Computed values

[rev-vdW-DF2] La2MgSiO6 (R-3, no. 148) (remark: doubtful: it includes the strain energy of another functional's geometry): enthalpy of formation = -3.42 eV atom⁻¹
[r2SCAN+SOC] PdTi (P4/nmm, no. 129): atomic volume = 15.7 A^3/atom [experiment: PdTi (Pm-3m): volume 16.08 Å³/atom (diffraction)]
[LDA] Ca4AsSbO (I4mm, no. 107), +1.6% biaxial strain in the (100) plane, other dimensions held: strain-induced change in total energy = 4.977 meV/atom, mean in-plane stress σ∥ (positive = tensile) = 2.091 GPa
[PBEsol] hcp elemental lead (remark: without LO-TO splitting): top zone-centre optical mode = 73 1/cm
[GW (G0W0 from r2SCAN)] Mg4HgS5 (R3m): computed Eg^dir = 2.600 eV
[GAM] Mo3W (Cmmm, no. 65) (remark: without LO-TO splitting): top zone-centre optical mode = 274 1/cm
[PBEsol] PtY2Si (Amm2, no. 38): average DOS within approximately ±0.2 eV of the Fermi level = 0.662 states/eV per atom, ⟨vF⟩ = 3.027 10⁵ m/s, arithmetic mean of the Voigt and Reuss shear moduli = 41.85 GPa, polycrystalline Young's modulus (Hill) = 110.1 GPa, isotropically averaged Drude plasma energy = 2.785 eV, ρ0λ averaged over transport directions = 22.39 10⁻¹⁶ Ω m²
[PBE0] Pb3Hg3SeTe5 (Pmm2), on the lattice of Cd3Hg3SeTe5: computed bandgap = 1.49 eV
[r2SCAN+SOC] Al3PdCa2 (R-3m, no. 166): atomic volume = 20.1 A^3/atom
[PBEsol] ZnAu3 (P-6m2, no. 187): ρ0λ averaged over transport directions = 9.484 10⁻¹⁶ Ω m², product of resistivity and electron mean free path in the ab plane = 8.794 10⁻¹⁶ Ω m², product of resistivity and electron mean free path along the c direction = 11.25 10⁻¹⁶ Ω m², isotropic Poisson ratio (VRH) = 0.416, vL (polycrystal) = 3.398 km/s, polycrystalline transverse sound velocity = 1.287 km/s
[HSE06+D3(BJ)] Y4O4IBr3 (Cm): computed bandgap = 3.59 eV
[r2SCAN+D3(BJ)] GaInSc2S6 (Pm, no. 6): enthalpy of formation = -1.52 eV atom⁻¹
[r2SCAN-L] Zr2TiAu (P4/mmm): atomic volume = 20.1 A^3/atom
[HSE06] Pd2YCa (P4/mmm, no. 123): average DOS within approximately ±0.2 eV of the Fermi level = 0.462 states/eV per atom, ⟨vF⟩ = 5.924 10⁵ m/s, arithmetic mean of the Voigt and Reuss shear moduli = 26.90 GPa, polycrystalline Young's modulus (Hill) = 70.42 GPa, elastic constant C11 = 104.6 GPa, elastic constant C12 = 46.28 GPa
[optB88-vdW] Sn4SSeTe2 (R3m, no. 160), +3.6% biaxial strain in the (11-20) plane, other dimensions held: mean in-plane stress σ∥ (positive = tensile) = 2.014 GPa
[HSE06] PbTa2 (I4/mmm, no. 139) (remark: without LO-TO splitting): top zone-centre optical mode = 165 1/cm